## pyrite-type GeN2
HSE06 hybrid DFT results
theoretical maximum gap around the Fermi energy: 4.034 eV
theoretical HOMO-LUMO gap: 4.034 eV

## lanthanum oxide (LaO2) (space group Immm, #71)
TASK results
theoretical maximum gap around the Fermi energy: 4.362 eV
theoretical HOMO-LUMO gap: 4.362 eV

## hexagonal delafossite ScCuO2, point defect Hf_Sc, 1 in every 8 substituted
DFT (PBEsol) results
theoretical maximum gap around the Fermi energy: 2.173 eV
theoretical HOMO-LUMO gap: 0.000 eV
measured: undoped ScCuO2 (phase not stated): optical gap 3.3 eV

## InGa7P2As6 (space group Cm, #8), point defect Bi_As (site 3 of 6), 1 in every 12 substituted
OFR2 results
theoretical maximum gap around the Fermi energy: 0.249 eV
theoretical HOMO-LUMO gap: 0.249 eV

## SrPbCdO2Cl2 (space group Cm), neutral Pb-on-Cd antisite, 28-atom cell
HSE06 hybrid DFT results
theoretical maximum gap around the Fermi energy: 3.532 eV
theoretical HOMO-LUMO gap: 3.532 eV

## X1-lutetium orthosilicate
mBEEF results
theoretical maximum gap around the Fermi energy: 5.449 eV
theoretical HOMO-LUMO gap: 5.449 eV
measured: Lu2SiO5 (C2/c): optical gap 6.6 eV (8 K)

## K-Au-Sn compound K3AuSn4 (space group Pmmn, #59)
r²SCAN+rVV10 results
theoretical maximum gap around the Fermi energy: 0.558 eV
theoretical HOMO-LUMO gap: 0.558 eV

## cesium manganese tin telluride (Cs2MnSnTe4) (space group P-1, #2), point defect Fe_Mn, 1 in every 4 substituted
HSE06 hybrid DFT results
theoretical maximum gap around the Fermi energy: 1.656 eV
theoretical HOMO-LUMO gap: 1.656 eV
total spin magnetic moment of the cell: 19 μ_B
largest atomic spin magnetic moment: 4.601 μ_B

## Ni2SiO4 (space group Fd-3m), Mg substituting for Ni, 1 in 8
DFT (PBEsol) results
theoretical maximum gap around the Fermi energy: 0.782 eV
theoretical HOMO-LUMO gap: 0.782 eV

## Rb3KAg2P2 (space group Pm), neutral K vacancy, 32-atom cell
DFT (PBEsol) results
theoretical maximum gap around the Fermi energy: 1.143 eV
theoretical HOMO-LUMO gap: 0.000 eV

## scandium indium aluminum nitride (Sc3In2Al3N8) (space group R3m, #160)
HSE06 hybrid DFT results
theoretical maximum gap around the Fermi energy: 1.943 eV
theoretical HOMO-LUMO gap: 1.943 eV

## KYGeS4 (space group P21, #4), point defect P_S (site 3 of 4), 1 in every 16 substituted
HISS results
remark: doubtful
theoretical maximum gap around the Fermi energy: 1.850 eV
measured: undoped KYGeS4 (P21): band gap 3.15 eV

## indium aluminum antimonide (InAl9Sb10) (space group P1, #1)
DFT (PBEsol) results
theoretical maximum gap around the Fermi energy: 1.044 eV
theoretical HOMO-LUMO gap: 1.044 eV

## Si5C3 (space group I-42m, #121)
optPBE-vdW results
theoretical maximum gap around the Fermi energy: 0.339 eV
theoretical HOMO-LUMO gap: 0.339 eV

## silver thioarsenate (Ag3AsS4) (space group Pmn21, #31), point defect Bi_As, 1 in every 4 substituted
HSE06 hybrid DFT results
remark: doubtful
theoretical maximum gap around the Fermi energy: 1.024 eV

## wurtzite-stannite MgCu2SiS4, point defect Ge_Mg, 1 in every 4 substituted
ωB97X results
theoretical maximum gap around the Fermi energy: 7.298 eV
theoretical HOMO-LUMO gap: 7.298 eV
measured: undoped MgCu2SiS4 (orthorhombic, Pmn21): band gap 3.2 eV

## Li2VF6 (space group P42/mnm)
N12-SX results
remark: doubtful
theoretical maximum gap around the Fermi energy: 3.445 eV

## magnesium cadmium zinc oxide (Mg2CdZnO4) (space group P-4m2, #115), neutral point defect V_Zn, 32 atoms per supercell
DFT (PBEsol) results
remark: doubtful
theoretical maximum gap around the Fermi energy: 1.186 eV

## Mg-Zr-Ni-Bi compound MgZrNi2Bi2 (space group Fdd2, #43), point defect Nb_Zr, 1 in every 4 substituted
HSE06 hybrid DFT results
theoretical maximum gap around the Fermi energy: 0.329 eV
theoretical HOMO-LUMO gap: 0.000 eV

## Fe2Te3Se (space group Pm, #6), point defect Ru_Fe (next to 2 Se and 4 Te), 1 in every 8 substituted
PBE0 results
theoretical maximum gap around the Fermi energy: 1.884 eV
theoretical HOMO-LUMO gap: 1.884 eV

## titanite-type CaGe2O5 (space group C2/c, #15), point defect Ba_Ca, 1 in every 4 substituted
r²SCANh results
theoretical maximum gap around the Fermi energy: 4.057 eV
theoretical HOMO-LUMO gap: 4.057 eV

## Zn2Ti3O8 (space group C2/m), Cd substituting for Zn, 1 in 4
r²SCAN+D3(BJ)-ATM results
theoretical maximum gap around the Fermi energy: 2.873 eV
theoretical HOMO-LUMO gap: 2.873 eV

## Cu3PS2Se2 (space group Pmn21, #31), point defect Br_Se (site 1 of 2), 1 in every 8 substituted
vdW-DF-C09 results
theoretical maximum gap around the Fermi energy: 0.727 eV
theoretical HOMO-LUMO gap: 0.000 eV

## BaP2O4H4 (space group Ccce, #68)
HSE06+D3(BJ) results
theoretical maximum gap around the Fermi energy: 6.564 eV
theoretical HOMO-LUMO gap: 6.564 eV

## Zn8S5Se3 (space group Pmm2, #25)
HSE06 hybrid DFT results
theoretical maximum gap around the Fermi energy: 2.517 eV
theoretical HOMO-LUMO gap: 2.517 eV

## Y2ZnGeN4 (space group Pm, #6), point defect S_N (next to 2 Ge), 1 in every 16 substituted
r²SCAN+D3(BJ)-ATM results
theoretical maximum gap around the Fermi energy: 0.931 eV
theoretical HOMO-LUMO gap: 0.000 eV

## Ag2Al2SSe3 (space group C2, #5), point defect P_S, 1 in every 4 substituted
SCAN0 results
remark: doubtful
theoretical maximum gap around the Fermi energy: 2.027 eV

## GaAl3As4 (space group P3m1), neutral Ga-on-As antisite (site 7 of 8), 64-atom cell
HISS results
theoretical maximum gap around the Fermi energy: 0.749 eV
theoretical HOMO-LUMO gap: 0.000 eV
measured: undoped Ga0.25Al0.75As (alloy, F-43m): band gap 2.0 eV (300 K, indirect, Schottky barrier photoresponse)

## francium potassium chloride (FrK3Cl4) (space group Cmmm, #65), point defect Ra_K (site 1 of 2), 1 in every 12 substituted
r²SCAN+D3(BJ)-ATM results
theoretical maximum gap around the Fermi energy: 5.144 eV
theoretical HOMO-LUMO gap: 0.000 eV

## In15Ga9Te12As2Se10 (space group Cm, #8), closely spaced dopants
r²SCAN+D3(BJ) results
remark: doubtful: the cells may differ in a second way, such as a distortion that only some of them made, so their differences needn't come from the stated change
theoretical maximum gap around the Fermi energy: 0.533 eV
theoretical HOMO-LUMO gap: 0.533 eV

## Zn8S7Se (space group P-4m2, #115), point defect Hg_Zn (site 3 of 4), with 12.5% mercury
M05-2X results
theoretical maximum gap around the Fermi energy: 4.662 eV
theoretical HOMO-LUMO gap: 4.662 eV

## strontium zirconium titanium oxide (Sr2ZrTiO6) (space group C2/m, #12), point defect Rb_Sr, 1 in every 6 substituted
HSE06 hybrid DFT results
theoretical maximum gap around the Fermi energy: 4.089 eV
theoretical HOMO-LUMO gap: 0.000 eV